Calculated properties

Calculations on Ti2FeIr [P4/mmm] with rSCAN yield a magnetic moment of 0.19 μB per atom. With r²SCAN+D3(BJ), we obtain for C18H12N4 [P-1, no. 2] (-1.5% equibiaxial strain in (001)) a volume of 10.4 Å³ per atom. Experimentally, unstrained C18H12N4 (P-1) has a volume of 11.19 Å³/atom (295 K, diffraction). Calculations on V2Ir3Zn [P4/mmm, no. 123] with vdW-DF3-opt1 yield a density of states within about 0.2 eV of the Fermi level of 0.912 states/eV per atom. With rev-vdW-DF2, we obtain for WZrS2Se2 [P3m1] a density of states within about 0.2 eV of the Fermi level of 0.298 states/eV per atom. Calculations on Sc4BiSe3 [Pmmm, no. 47] with hybrid DFT (HSE06) yield a formation energy of -1.48 eV per atom. Calculations on ordered In0.25Al0.5Ga0.25Sb0.75As0.25 [Pm, no. 6] (+1% equibiaxial strain in (001)) with hybrid DFT (HSE06) yield a calculated smallest direct gap of 0.187 eV, an energy relative to the unstrained cell of 2.511 meV/atom and a mean in-plane stress, positive in tension of 1.226 GPa. Calculations on BiAgSe2 [P-42_1m, no. 113] with DFT (PBEsol) yield a volume of 25.9 Å³ per atom. When BiAgSe2 (R-3m) is measured, the volume is 24.77 Å³/atom (diffraction). Calculations on Mg3RuPd2Ge3 [P-62m, no. 189] with DFT (r2SCAN) yield a volume of 16.1 Å³ per atom. With EAM (force field), we obtain for hcp Ru [P63/mmc] (+1.5% uniaxial strain along [11-20], other dimensions held) an energy relative to the unstrained cell of 3.929 meV/atom and a uniaxial stress, positive in tension of 5.454 GPa. With MACE-MPA-0 (machine-learned potential), we obtain for B6NP4As [P3m1] a volume of 11.2 Å³ per atom. With M05, we obtain for Au2SiSe3 [Cc, no. 9] a calculated smallest direct gap of 2.997 eV. Calculations on Sr3MgFe2O9 [P-3m1, no. 164] (-4.5% equibiaxial strain in (0001)) with DFT (r2SCAN) (remark: doubtful) yield a hole mass (harmonic mean over directions) of 1.199 m_e.